Simulation summary

With r2SCAN meta-GGA, we obtain for Pb4B5P5O24 in R3 a calculated band gap of 3.82 eV.
With HSE06 hybrid DFT, we obtain for LiAsF6 in R-3 a calculated band gap of 8.41 eV.
With DD-RSH-CAM with spin-orbit coupling, we obtain for Ge2TeSe in Cm a calculated band gap of 0.64 eV.
Calculations on NaSbSe2 in Cc with DD-RSH-CAM with spin-orbit coupling yield a calculated band gap of 1.25 eV. As measured, NaSbSe2 (Fm-3m) has a band gap of 1.3 eV (298 K, approximate).
With G0W0 with spin-orbit coupling, we obtain for LaSnI5 in Cmcm a calculated band gap of 1.41 eV.
With HSE06 hybrid DFT, we obtain for RhPS in P213 a calculated band gap of 2.27 eV.
Calculations on RaPb2F6 in P-3m1 with HSE06 hybrid DFT yield a calculated band gap of 6.07 eV.
Calculations on LiCaVO4 in Cmcm with HSE06 hybrid DFT yield a calculated band gap of 5.24 eV.
Calculations on K2(NH2)Br in Cmm2 with r2SCAN meta-GGA yield a calculated band gap of 2.78 eV.
With GW (G0W0 from r²SCAN), we obtain for HgCd(SCN)4 in I-4 (start: r²SCAN) a calculated band gap of 4.51 eV. In experiments on it, the band gap is 3.27 eV.
With HSE06 hybrid DFT, we obtain for ZnGaBO4 in I-4 a calculated band gap of 5.04 eV.
With HSE06+D3, we obtain for CaMgSbBr in P-3m1 a calculated band gap of 2.12 eV.
Calculations on Th2PoTe in P4/mmm with r2SCAN meta-GGA yield a calculated band gap of 0.00 eV.
With HSE06 hybrid DFT, we obtain for RbLiS in P4/nmm a calculated band gap of 3.95 eV.
Calculations on L12 YPt3 with DFT (PBEsol) yield a calculated band gap of 0.00 eV.
With r²SCAN+rVV10, we obtain for K2(HTeO3)2·H2O in P21 a calculated band gap of 3.46 eV.